{"compound": "tetragonal Ag2KO4V", "space_group": "I-42m, tetragonal", "system": "(100) surface, 5.8 Å thick", "method": "HSE06 hybrid DFT", "theoretical band gap [eV]": 2.52}
{"compound": "tetragonal Mg2N2Zn", "space_group": "I4/mmm, tetragonal", "system": "(100) surface, 7.8 Å thick", "method": "DFT-LDA", "theoretical band gap [eV]": 0.00}
{"compound": "orthorhombic Al3GaGe2O10", "space_group": "Pnn2, orthorhombic", "method": "DFT (PBEsol)", "theoretical band gap [eV]": 3.43}
{"compound": "orthorhombic GaPd2Sr2", "space_group": "Fdd2, orthorhombic", "system": "(100) surface, 5.1 Å thick", "method": "HSE06 hybrid DFT", "theoretical band gap [eV]": 0.00}
{"compound": "ordered In0.5Ga0.5N", "system": "(100)-cut slab, approximately 8 Å in thickness, {11-20}-oriented in the parent hexagonal frame, scandium in place of the outermost indium", "method": "HSE06 hybrid DFT", "theoretical band gap [eV]": 2.34}
{"compound": "orthorhombic molybdenum diphosphide (MoP2)", "space_group": "Cmc21, orthorhombic", "system": "(100) surface, 4.7 Å thick", "method": "HSE06 hybrid DFT", "theoretical band gap [eV]": 0.00, "expt.": "bulk MoP2 (orthorhombic Cmc21): band gap = 0 eV (metallic, no gap)"}
{"compound": "tetragonal AlMn2Si", "space_group": "I4/mmm, tetragonal", "system": "(100) surface, 3.7 Å thick", "method": "PBEsol+SOC", "theoretical band gap [eV]": 0.00}
{"compound": "AsCa2PSn2", "system": "(110)-cut slab, around 12 Å in thickness", "method": "HISS+SOC", "theoretical band gap [eV]": 0.00}